perovskite PrCoO3 (Pnma): calculated and measured properties

### Volume
| source | value | notes |
|---|---|---|
| r²SCAN | 10.89 Å³/atom | calculated |
| GGA-PBE | 11.23 Å³/atom | calculated |
| r2SCAN+U | 11.01 Å³/atom | calculated |
| lab | 10.89 Å³/atom | diffraction |

### Density
| source | value | notes |
|---|---|---|
| r2SCAN+U | 7.47 g/cm³ | calculated |
| r²SCAN | 7.56 g/cm³ | calculated |
| GGA-PBE | 7.33 g/cm³ | calculated |
| lab | 7.575 g/cm³ | perovskite, from unit-cell volume |